At the r2SCAN level, NbAs (I41md) shows a C44 of 91.70 GPa, a ν_H of 0.265, a longitudinal wave speed c_L in a polycrystal of 6.150 km/s, an aggregate shear-wave velocity V_S of 3.479 km/s and a Θ_D (elastic) of 443.1 K. Experimentally, it has a Debye temperature of 450 K (Weyl semimetal phase, single crystal, calorimetric, thermal relaxation calorimetry).